zinc-blende GaP (F-43m), (110) surface, 11.7 Å film / PBEsol / conduction band minimum below the vacuum level 4.1 eV; vs experiment: electron affinity 3.74 eV ((110) face, photoemission ionisation energy less the band gap)
monoclinic Cd$_{2}$Al$_{3}$GaS$_{8}$ (C2) / PBEsol / V/N 22 Å³ per atom